{"compound": "monoclinic SnIn2Ag2", "space_group": "Cm", "method": "PBEsol", "remark": "doubtful: the k-mesh, or the interpolation on it, may be too coarse", "DOS within ~0.2 eV of EF [states/eV per atom]": 0.370}
{"compound": "monoclinic Ta2WGe2Si4", "space_group": "C2", "method": "PBE", "DOS within ~0.2 eV of EF [states/eV per atom]": 0.308}
{"compound": "RuO2", "space_group": "P42/mnm", "system": "+2.4% biaxial strain in the (001) plane", "method": "WC", "DOS within ~0.2 eV of EF [states/eV per atom]": 0.690}
{"compound": "CoMn", "space_group": "R-3m", "method": "PBE", "remark": "doubtful", "DOS within ~0.2 eV of EF [states/eV per atom]": 1.664, "avg. Fermi velocity vF [10⁵ m/s]": 3.193}
{"compound": "double perovskite Ba2MnMoO6", "space_group": "Fm-3m", "method": "PBEsol", "DOS within ~0.2 eV of EF [states/eV per atom]": 0.343, "spin polarization around the Fermi energy [%]": 6.58, "largest atomic spin magnetic moment [Bohr magnetons]": 3.531, "experiment": "ordered moment = 4.04 μB (cubic rock-salt-ordered double perovskite, powder, for Mn, neutron diffraction)"}
{"compound": "monoclinic PtIrS2Te2", "space_group": "Cm", "system": "+0.75% biaxial strain in the (001) plane", "method": "PBE+D3(BJ)", "DOS within ~0.2 eV of EF [states/eV per atom]": 0.288, "energy difference ΔE with respect to the unstrained lattice [meV/atom]": 0.837, "direction-averaged in-plane stress σip (positive for tension) [GPa]": 0.900}
{"compound": "orthorhombic Ti4CN3", "space_group": "Cmmm", "system": "+2% biaxial strain in the (001) plane", "method": "r2SCAN", "DOS within ~0.2 eV of EF [states/eV per atom]": 0.360, "energy difference ΔE with respect to the unstrained lattice [meV/atom]": 13.99, "direction-averaged in-plane stress σip (positive for tension) [GPa]": 11.49}
{"compound": "MnP-type NiGe", "system": "+2% biaxial strain in the (001) plane", "method": "WC", "DOS within ~0.2 eV of EF [states/eV per atom]": 0.306}
{"compound": "tetragonal YFe2Si2", "space_group": "I4/mmm", "method": "PBE", "DOS within ~0.2 eV of EF [states/eV per atom]": 0.967}
{"compound": "NiAs-type CuSn", "system": "at 6 GPa", "method": "LDA", "DOS within ~0.2 eV of EF [states/eV per atom]": 0.311, "avg. Fermi velocity vF [10⁵ m/s]": 11.73}
{"compound": "trigonal NiPt2Rh", "space_group": "P3m1", "method": "r2SCAN", "DOS within ~0.2 eV of EF [states/eV per atom]": 1.108, "avg. Fermi velocity vF [10⁵ m/s]": 3.576, "spin polarization around the Fermi energy [%]": -38.72, "largest atomic spin magnetic moment [Bohr magnetons]": 1.127}
{"compound": "tetragonal NbSnPb2O6", "space_group": "P4/mmm", "method": "PBEsol", "DOS within ~0.2 eV of EF [states/eV per atom]": 0.392}